DFT results

rVV10 predicts that a neutral vacancy on the Br sublattice in NbOBrI₂ [#5] (30-atom supercell) has a net magnetic moment of the simulation cell (spin only) of 1 μB.
DFT-LDA gives BaNb₂O₆ [#55] (remark: doubtful: it includes the strain energy of another functional's geometry) an E_form of -3.3 eV per atom.
GAM predicts that L12 Fe₃Ga has a mean density of states in a window of roughly ±0.4 eV centred on EF of 0.608 states/eV per atom, a spin polarisation in the vicinity of the Fermi level of -54.25 % and a largest atomic spin magnetic moment of 2.481 μB. As measured, Fe3Ga (Fm-3m) has an ordered moment of 2.5 μB (for Fe).
GGA-PBEsol predicts that the (101̄0) face of UPtAl [#189] (t_film = 11.9 Å) has an average nearest-neighbor distance ⟨dNN⟩ of 2.690 angstrom, a slab thickness d between the centres of the outermost atoms of 10.63 angstrom and a min. internuclear distance of 2.588 angstrom.
GGA-PBEsol predicts that a neutral Zn-on-Cu antisite (site 1 of 4) in Cu9ZnGa2 [P4/mmm] (48-atom cell) has a mean density of states in a window of roughly ±0.4 eV centred on EF of 0.289 states/eV per atom.
r²SCAN predicts that the (100) face of HfSi₂C₃ [#44] (t_film = 6.4 Å) has an EA of 3.3 eV.
GGA-PBEsol predicts that Sc₃Au₂AlZn₃ [#8] has a volume per atom of 17 Å³ per atom.
GGA-PBEsol predicts that the (10-10) surface of CoAl5 [P-3m1] (12.1 Å film) has an average nearest-neighbor distance ⟨dNN⟩ of 2.573 angstrom, a slab thickness d between the centres of the outermost atoms of 11.74 angstrom and a min. internuclear distance of 2.364 angstrom.